DFT results

## Ga3Al2As4Sb [R3m]
HSE06 results
volume: 24.1 Å³/atom

## intermetallic Ca$_{3}$InPd$_{4}$ [Im-3m, #229]
mBEEF results
volume: 20.5 Å³/atom

## lithium cadmium tin bromide (Li$_{2}$CdSnBr$_{6}$) [R3, #146], biaxially strained by +1.5% in the (10-10) plane
r²SCAN results
volume: 28.1 Å³/atom

## PbSn$_{4}$SeTe$_{4}$ [I4mm, #107]
SG4 results
volume: 30.2 Å³/atom

## intermetallic V$_{2}$Au [C2/m, #12], uniaxial [001] strain of -1.6%
r²SCAN results
volume: 14.6 Å³/atom

## Na$_{3}$TeF [Pm-3m, #221], biaxially strained by -0.8% in the (001) plane
r²SCAN results
volume: 20.1 Å³/atom

## YAl2 [P6/mmm], -1% biaxial strain in the (0001) plane
LDA results
volume: 19.8 Å³/atom

## α-MgH$_{2}$, at p = 3 GPa
PET-OMAD-S (machine-learned potential) results
volume: 9.5 Å³/atom
observed: MgH2 (P42/mnm) at ambient pressure: volume 10.27 Å³/atom (diffraction)

## cesium rubidium lithium iodide (CsRbLi$_{2}$I$_{4}$) [Imm2, #44], biaxially strained by -2% in the (100) plane
MACE-MPA-0 (machine-learned potential) results
volume: 41.8 Å³/atom

## indium aluminum arsenide (InAl$_{2}$As$_{3}$) [P3m1, #156]
BLYP results
volume: 27.0 Å³/atom

## CdSnSe [P3m1]
HSEsol results
volume: 24.8 Å³/atom

## AgCuMgSnTe$_{4}$ [I-4, #82], uniaxial [001] strain of +2%
r2SCAN+D3(BJ)-ATM results
volume: 31.4 Å³/atom

## hafnium germanide (HfGe) [P6$_{3}$/mmc, #194], NiAs-type input structure
PBEsol results
volume: 20.2 Å³/atom

## Ge$_{3}$Sn$_{6}$C [R3m, #160], at p = 1.5 GPa
GFN1-xTB (tight binding) results
volume: 25.3 Å³/atom

## potassium lead oxide (K$_{2}$PbO$_{3}$) [Cmc2$_{1}$, #36]
optPBE-vdW results
volume: 19.2 Å³/atom
observed: K2PbO3 (P63/mcm): volume 15.87 Å³/atom (diffraction)

## Cu2Ga2Te3Se [C2]
PBEsol results
volume: 25.4 Å³/atom

## intermetallic LiLuAg [P-62m, #189]
r²SCAN results
volume: 20.9 Å³/atom

## intermetallic V$_{6}$AlZn [Pm-3, #200]
PBEsol results
volume: 13.2 Å³/atom

## BaInO6I [P312]
r2SCAN+D3(BJ)-ATM results
volume: 16.0 Å³/atom

## intermetallic Co$_{4}$Ni$_{2}$Pt$_{3}$ [C2/m, #12]
r2SCAN+rVV10 results
volume: 12.5 Å³/atom

## Cu$_{2}$CdSiSTe$_{3}$ [Cm, #8]
LDA results
volume: 24.3 Å³/atom

## intermetallic W$_{3}$Ru [Pm-3n, #223]
PBEsol results
volume: 15.2 Å³/atom

## intermetallic LaNiCu$_{2}$ [R-3m, #166]
r²SCAN results
volume: 18.1 Å³/atom

## wurtzite BAs [P63mc], +1% biaxial strain in the (10-10) plane
BEEF-vdW results
volume: 14.3 Å³/atom
observed: unstrained BAs (F-43m): volume 13.63 Å³/atom (diffraction)